Simulation summary

lanthanum aluminum germanide (LaAlGe) (I41md, #109) / DFT-r2SCAN / modulus of rigidity 52 GPa / Young's modulus 127 GPa
K4SCl2 (I41/amd, #141) / r2SCAN+rVV10 / formation energy from the elements -1.81 eV/atom
BaInBi (Pnma, #62), v_In^× defect / r2SCAN+rVV10 / vacancy-induced change in total magnetic moment 0.00 μB
Tl3(CO3)F (P63/m, #176) / r2SCAN+rVV10 / cell volume per atom 17.6 Å3/atom; vs lab value: Tl3(CO3)F (P21/m): volume = 18.27 Å³/atom (diffraction)